First-principles data

## Ti (space group Fm-3m)
EAM (force field) results
volume per atom: 17.9 Å³ per atom
measured: Ti (P63/mmc): volume 17.66 Å³/atom (diffraction)

## hexagonal Ti3Ni3SiGe2 (space group No. 189)
PET-OMat-S (machine-learned potential) results
volume per atom: 13.7 Å³ per atom